First-principles data

1. Hf₂O₆RaSr [Imm2]: HSE06 calculated band gap 5.47 eV
2. Al₈Fe₄Ni [I4̄2m]: r2SCAN calculated band gap 0.00 eV
3. CaPd₂Si [R3̄m]: r2SCAN calculated band gap 0.00 eV
4. Ba₂ClInO₃ [P4/nmm]: HSE06 calculated band gap 3.40 eV
5. cadmium monofluoride [I4/mmm]: HSE06 calculated band gap 0.28 eV
6. I₈Si₃Y₈ [R3̄m]: PBE calculated band gap 0.00 eV
7. lanthanum fluoride [P6₃/mmc]: optB86b-vdW calculated band gap 5.91 eV [measured: LaF3 (P-3c1): band gap 9.7 eV]
8. AgPS [Pnma]: r2SCANh calculated band gap 0.87 eV
9. CoGeSr [Pnma]: r2SCAN calculated band gap 0.19 eV
10. ClO₃STl [P2₁/m]: HSE06 calculated band gap 5.22 eV
11. cubic perovskite CsCdF3 [Pm-3m]: PBE calculated band gap 3.28 eV
12. LuAP [Ia3̄]: HSE06 calculated band gap 6.23 eV
13. enargite-type Cu₃S₄Sb: HSE06 calculated band gap 0.48 eV [measured: Cu3S4Sb (famatinite, I-42m): band gap 0.74 eV (298 K)]
14. α-LiMgP: DD-RSH-CAM calculated band gap 2.51 eV [measured: optical gap 2.43 eV (taken as a direct gap, at an unstated temperature)]
15. Mn2FeO2(AsO4) [P-1]: r2SCAN+U calculated band gap 1.57 eV
16. Li4Mg2P2Te [P3m1]: HSE06 with spin-orbit coupling calculated band gap 2.19 eV
17. BaGeMg₄Sb₂ [P4/mmm]: HSEsol calculated band gap 0.64 eV
18. LiGdCl4 [I41/a]: HSE06 calculated band gap 5.79 eV
19. KNaS₄Sb₂ [P1]: HSE06 calculated band gap 2.21 eV
20. Lu₃O₁₂Sc₄Tl [Pm]: an optimally tuned hybrid with spin-orbit coupling calculated band gap 4.30 eV
21. CaGa2Se4 [I-4]: HSE06 calculated band gap 3.24 eV
22. Li2HfN2 [P-3m1]: DD-r2SCANH with spin-orbit coupling calculated band gap 3.24 eV
23. Co₂Cs₅O₈ [C2/m]: r2SCAN+U calculated band gap 0.78 eV
24. K₃Sb₄Y₃ [I4̄3d]: HSE06 calculated band gap 1.39 eV